Simulation summary

When InBi (indium bismuthide) (space group P4/nmm) is calculated with r²SCAN+D3(BJ), the density of states within about 0.2 eV of the Fermi level is 0.250 states/eV per atom and the mean Fermi velocity is 7.156 10⁵ m/s.
We ran r2SCAN on a neutral vacancy on the manganese sublattice in Sc2Mn3Al (space group R-3m) (24-atom cell) and found that its mean outward shift of the defect site's first shell of neighbours is 0.047 Å and its largest shift of a host atom is 0.173 Å.
In the lab, Rh3Al (phase not stated) shows a density of 10.089 g/cm³ (X-ray). When Rh3Al (space group I4/mmm) is calculated with r2SCAN, the lattice constant a is 3.831 Å, the lattice constant c is 7.446 Å, the density is 10.20 g/cm³, the mean distance to the nearest neighbour is 2.671 Å and the shortest distance between two atoms is 2.671 Å.
We ran HSE06 on Nb3Ru4Ga (space group R-3m) and found that its density of states within about 0.4 eV of the Fermi level is 0.653 states/eV per atom.
We ran SevenNet-l3i5 (machine-learned potential) on a substitutional lithium impurity at the titanium site in C15 TiCr2 (1 in 8) and found that its substitution energy is 1.25 eV.
Experimentally, Rb2PdF6 (Fm-3m) has a volume of 17.48 Å³/atom (diffraction). We ran PBEsol on Rb2PdF6 (space group Fm-3m) and found that its volume is 17.4 Å³/atom.
We ran PBEsol on In3PAs2 (space group Imm2) and found that its elastic Debye temperature is 253.8 K.
When a neutral vacancy on the niobium sublattice in TaNbC2 (space group R3m) (28-atom cell) is calculated with SCAN, the density of states within about 0.4 eV of the Fermi level is 0.241 states/eV per atom.
We ran LDA on neutral rhodium on the iridium site in Ca2IrRh3 (space group R-3m) (24-atom cell) and found that its density of states within about 0.4 eV of the Fermi level is 1.109 states/eV per atom.
We ran TM on a substitutional lead impurity at the tin site (site 1 of 5) in Sn5Ge2Si5 (space group P1) (1 in 10) (remark: doubtful: it includes the strain energy of another functional's geometry) and found that its substitution energy is 0.80 eV.
When SrRh2Bi2 (space group P2_1/m) is calculated with r2SCAN, the volume is 24.3 Å³/atom.
We ran HSE06 on a substitutional tin impurity at the indium site (6-fold site) in CsIn3 (space group F222) (1 in 18) and found that its theoretical gap between filled and empty levels is 0.000 eV.